Computed values

LDA run on Nb4Ta2C3 (C2/m, #12) finished: formation energy = -0.57 eV per atom
PET-OMat-S (machine-learned potential) run on Sn2ZnNi (P-3m1, #164), (10-10) face, 14.7 Å thin film finished: surface energy = 0.73 J/m²
PBE+D3(BJ) run on Si7C (P-43m, #215), point defect B_Si (next to 1 C), 1 out of 28 (remark: doubtful: it includes the strain energy of another functional's geometry) finished: substitution energy = 0.75 eV
r²SCAN run on ordered InAs0.5P0.25Sb0.25 (P-42m, #111) finished: shear modulus (Hill average) = 26.95 GPa, Young's modulus (Hill average) = 69.35 GPa, energy of mixing from In4P3Sb and In4As3Sb in the P-43m structure = 2.393 meV/atom, Poisson's ratio (Hill average) = 0.286, Vickers hardness (empirical estimate) = 4.070 GPa, longitudinal speed of sound in a polycrystal = 4.091 km/s
PBEsol run on ordered ScTa0.5Nb0.5O4 (Immm, #71) finished: volume = 11.8 Å³ per atom
HSE06 run on Cd4KP3 (R-3m, #166), neutral point defect V_P (4-fold site), -3% biaxial strain in the (0001) plane, 32-atom supercell (remark: doubtful) finished: net spin moment of the cell = 0.500 μB, largest spin moment on one atom = 0.028 μB
r²SCAN run on lautite (CuAsS) (Pnma, #62), (100) face, 22.5 Å thin film finished: surface energy = 0.46 J/m²
PBEsol run on Cu2O (Pn-3m), (111) surface, 7.3 Å film finished: calculated band gap = 0.63 eV; vs observed: bulk Cu2O (Pn-3m): band gap 2.2 eV (direct)
r²SCAN run on ordered Zr0.5Ti0.5S2 (Pmmn, #59), point defect Bi_Ti, 1 out of 4 (remark: doubtful: it relaxed to a cell whose proportions differ from the given one's by over 8%) finished: net spin moment of the cell = 0.457 μB, largest spin moment on one atom = 0.063 μB
PBE run on Cd5MgS3Se3 (P3m1, #156), neutral point defect Se_Cd (site 4 of 5), 36-site supercell finished: mean outward shift of the defect site's first shell of neighbours = 0.026 Å, largest shift of a host atom = 0.226 Å
PBEsol run on ordered GaSe0.875S0.125, 2D form finished: ionization energy = 5.95 eV
PBEsol run on marcasite-type RuAs2 (Pnnm), (100) surface, 5.4 Å film finished: surface energy = 2.24 J/m²
HSE06@PBE run on Ag2CO3 (P21/m), (001) surface, 14.8 Å film finished: ionization energy = 7.39 eV
PBEsol run on InGaAlAs3 (P3m1), (11-20) surface, 4.1 Å film finished: ionization energy = 5.35 eV
revPBE run on ZrSeF2 (P4/mmm), Sb substituting for Zr, 1 in 8 (remark: doubtful) finished: net spin moment of the cell = 0.000 μB, largest spin moment on one atom = 0.000 μB
PET-OMAD-S+D3(BJ) (machine-learned potential) run on δ-GaSe (P63mc, #186), 2D form, 2L finished: cleavage energy = 0.49 J/m²
r2SCAN+rVV10 run on LaRu2P2 (I4/mmm), (101) surface, 7.5 Å film finished: work function = 4.73 eV
PBEsol run on InAlSc4N6 (C2/m, #12) finished: lattice constant a = 5.467 Å, lattice constant b = 9.368 Å, lattice constant c = 5.459 Å, density = 5.113 g/cm³, mean distance to the nearest neighbour = 2.162 Å, β of the conventional cell = 109.6 °
PW91 run on ordered Sn0.3Ge0.3Si0.4 (Imm2, #44), point defect Ga_Si (site 1 of 4), doped with 25% gallium finished: calculated gap between filled and empty levels = 0.000 eV
PBE+D3 run on CsHF2 (I4/mcm) finished: formation energy = -2.52 eV per atom; vs observed: formation enthalpy -923.9 kJ/mol, or -2.394 eV/atom (298.15 K, evaluated thermochemical table)
PBE run on ordered In0.8Ga0.2P0.2As0.8 (Imm2, #44), (010) face, 6.3 Å thin film finished: ionization energy = 4.73 eV
r²SCAN run on Pd2LaSb2 (P4/nmm, #129), (100) face, 9.3 Å thin film finished: surface energy = 0.79 J/m²
optB88-vdW run on B2 AlPt, (110) face, 10.9 Å thin film (remark: doubtful: it includes the strain energy of another functional's geometry) finished: surface energy = 1.10 J/m²
rev-vdW-DF2 run on ordered Sn0.5Ge0.5Se (P21/m, #11) finished: calculated band gap = 0.55 eV
PBE+D3(BJ) run on Ga5PN3As (Cm, #8) (remark: doubtful: it includes the strain energy of another functional's geometry) finished: formation energy = -0.27 eV per atom
rev-vdW-DF2 run on ordered Sc0.5In0.5N (Pmmn, #59), (010) face, 6.9 Å thin film (remark: doubtful: it includes the strain energy of another functional's geometry) finished: surface energy = 1.13 J/m²
LDA run on α-Si3N4, point defect Ga_Si (site 2 of 2), 1 out of 12 (remark: doubtful) finished: net spin moment of the cell = 0.439 μB, largest spin moment on one atom = 0.065 μB
RPBE run on ordered Hf0.5Zr0.5O2 (I41/a, #88), (110) face, 5.4 Å thin film finished: ionization energy = 4.96 eV
PBE+D4 run on beta-TeO3, (11-20) face, 10.1 Å thin film (remark: doubtful: it includes the strain energy of another functional's geometry) finished: surface energy = 1.17 J/m²
PBEsol run on half-Heusler SnCuMg, (110) face, 8.7 Å thin film finished: surface energy = 1.04 J/m²
PBE run on rock salt TiN (Fm-3m, #225), neutral point defect N_i, 32-atom cell, Ti-rich growth conditions finished: formation energy = 8.21 eV
SevenNet-0 (machine-learned potential) run on HFeSe2 (Pnma, #62) finished: bulk modulus = 53 GPa